| compound | symmetry | case | method | remark | result | lab value |
|---|---|---|---|---|---|---|
| MoTaV2O8 | Cmmm | -0.75% uniaxial strain along [100] | GGA-PBE | - | D(E) averaged from about 0.4 eV below to about 0.4 eV above EF 0.479 states/eV per atom; electron spin polarization in an energy window around EF 77.12 %; maximum local spin moment 1.538 Bohr magnetons; strain energy Es 0.974 meV/atom; uniaxial stress (tension positive) -3.309 GPa | - |
| HfMoCN | P-6 | at 12 GPa | WC | - | D(E) averaged from about 0.4 eV below to about 0.4 eV above EF 0.308 states/eV per atom | - |
| GaMn3Li2O8 | R-3m | +2.25% shear strain between [11-20] and [0001] | GGA-PBEsol | - | D(E) averaged from about 0.4 eV below to about 0.4 eV above EF 0.247 states/eV per atom; electron spin polarization in an energy window around EF -95.45 %; maximum local spin moment 2.513 Bohr magnetons; strain energy Es 0.932 meV/atom; stress in shear 1.341 GPa | - |
| TiSnSe4 | P-3m1 | - | rev-vdW-DF2 | - | D(E) averaged from about 0.4 eV below to about 0.4 eV above EF 0.271 states/eV per atom | - |
| Ni3Mo2P | P63/mmc | - | GGA-PBEsol | - | D(E) averaged from about 0.4 eV below to about 0.4 eV above EF 0.845 states/eV per atom | - |
| Ru2Ba3LiO9 | P63/mmc | - | r²SCAN | not the ground state | D(E) averaged from about 0.4 eV below to about 0.4 eV above EF 0.255 states/eV per atom; electron spin polarization in an energy window around EF 98.32 %; maximum local spin moment 1.215 Bohr magnetons | - |
| ReW3O12 | Im-3m | - | GGA-PBE | doubtful | D(E) averaged from about 0.4 eV below to about 0.4 eV above EF 0.131 states/eV per atom | - |
| NbW2MoSe8 | Pmm2 | -2.4% uniaxial strain along [001] | rev-vdW-DF2 | doubtful: the average over energy may be far from the value at the Fermi level itself, and can even change the other way | D(E) averaged from about 0.4 eV below to about 0.4 eV above EF 0.274 states/eV per atom | - |
| Ti2CN | P3m1 | -1.2% uniaxial strain along [0001] | DFT-LDA | - | D(E) averaged from about 0.4 eV below to about 0.4 eV above EF 0.304 states/eV per atom | - |
| Co4NbTa | P-6m2 | spins ferromagnetic | GGA-PBEsol | - | D(E) averaged from about 0.4 eV below to about 0.4 eV above EF 1.440 states/eV per atom; electron spin polarization in an energy window around EF -3.54 %; maximum local spin moment 0.235 Bohr magnetons | - |
| Li18Sn5Si3 | P3m1 | - | GGA-PBEsol | - | D(E) averaged from about 0.4 eV below to about 0.4 eV above EF 0.222 states/eV per atom | - |
| WS2 (tungsten disulfide) | P21/c | - | AM05 | - | D(E) averaged from about 0.4 eV below to about 0.4 eV above EF 0.253 states/eV per atom | - |
| HgBa2Ca2Cu3O8 | P4/mmm | -0.75% biaxial strain in the (100) plane | GGA-PBE | - | D(E) averaged from about 0.4 eV below to about 0.4 eV above EF 0.147 states/eV per atom | - |
| Pt6Si5 | P21/m | - | r²SCAN | - | D(E) averaged from about 0.4 eV below to about 0.4 eV above EF 0.159 states/eV per atom | - |
| NiLiI4 | - | two-dimensional structure | DFT-LDA | - | D(E) averaged from about 0.4 eV below to about 0.4 eV above EF 0.809 states/eV per atom | - |
| WNb2TaO8 | Cmm2 | - | RPBE | - | D(E) averaged from about 0.4 eV below to about 0.4 eV above EF 0.405 states/eV per atom | - |
| VNbTi2O8 | C2/m | at 3 GPa | DFT-LDA | - | D(E) averaged from about 0.4 eV below to about 0.4 eV above EF 0.402 states/eV per atom; electron spin polarization in an energy window around EF 64.23 %; maximum local spin moment 1.181 Bohr magnetons | - |
| HgMg5 | P2/m | on the lattice of Mg5Zn | GGA-PBE | - | D(E) averaged from about 0.4 eV below to about 0.4 eV above EF 0.319 states/eV per atom | - |
| Nb2VN3 | P-6m2 | +2.4% biaxial strain in the (0001) plane | DFT-LDA | - | D(E) averaged from about 0.4 eV below to about 0.4 eV above EF 0.254 states/eV per atom | - |
| Al10Cu2Co2Ir | P4mm | - | rSCAN | - | D(E) averaged from about 0.4 eV below to about 0.4 eV above EF 0.411 states/eV per atom | - |
| AlGa2N2P | P3m1 | - | optB88-vdW | - | D(E) averaged from about 0.4 eV below to about 0.4 eV above EF 0.066 states/eV per atom | - |
| TaTiO4 | P-421m | -0.75% biaxial strain in the (001) plane | AM05 | - | D(E) averaged from about 0.4 eV below to about 0.4 eV above EF 0.529 states/eV per atom; electron spin polarization in an energy window around EF 44.03 %; maximum local spin moment 0.639 Bohr magnetons; strain energy Es 1.597 meV/atom; average in-plane stress (σxx + σyy)/2 (tensile > 0) -2.762 GPa | - |
| W3TaSe8 | Imm2 | - | DFT-LDA | doubtful | D(E) averaged from about 0.4 eV below to about 0.4 eV above EF 0.255 states/eV per atom | - |
| Cr2As | P4/nmm | +1% biaxial strain in the (001) plane | DFT-LDA | - | D(E) averaged from about 0.4 eV below to about 0.4 eV above EF 1.056 states/eV per atom; maximum local spin moment 1.026 Bohr magnetons; strain energy Es 3.003 meV/atom; average in-plane stress (σxx + σyy)/2 (tensile > 0) 3.486 GPa | unstrained Cr2As (P4/nmm): ordered moment 1.34 μB (for Cr, neutron diffraction) |
| Ni6Fe5Mn | P4/mmm | -3% biaxial strain in the (001) plane | GGA-PBE | - | D(E) averaged from about 0.4 eV below to about 0.4 eV above EF 0.893 states/eV per atom; electron spin polarization in an energy window around EF -5.93 %; maximum local spin moment 2.521 Bohr magnetons | - |
| Bi2S | P-3m1 | - | vdW-DF-cx | - | D(E) averaged from about 0.4 eV below to about 0.4 eV above EF 0.398 states/eV per atom | - |
| MnCrPGe | Cm | -3% uniaxial strain along [100] | DFT-LDA | doubtful | D(E) averaged from about 0.4 eV below to about 0.4 eV above EF 0.870 states/eV per atom; maximum local spin moment 0.999 Bohr magnetons | - |
| Nb5TaAs6 | P-6m2 | - | optB88-vdW | - | D(E) averaged from about 0.4 eV below to about 0.4 eV above EF 0.325 states/eV per atom | - |
| Ni8SiGe7 | Pm | +2.4% biaxial strain in the (001) plane, other dimensions held | GGA-PBEsol | doubtful: the average over energy may be far from the value at the Fermi level itself, and can even change the other way | D(E) averaged from about 0.4 eV below to about 0.4 eV above EF 0.313 states/eV per atom | - |
| Cr2MoO9 | Cmmm | on the lattice of W2MoO9 | TPSS | - | D(E) averaged from about 0.4 eV below to about 0.4 eV above EF 0.431 states/eV per atom; electron spin polarization in an energy window around EF -47.61 %; maximum local spin moment 0.475 Bohr magnetons | - |
| ReMo3S6Se2 | P3m1 | - | DFT-LDA | doubtful | D(E) averaged from about 0.4 eV below to about 0.4 eV above EF 0.268 states/eV per atom | - |
| NbW3SSe7 | P3m1 | - | DFT-LDA | - | D(E) averaged from about 0.4 eV below to about 0.4 eV above EF 0.216 states/eV per atom | - |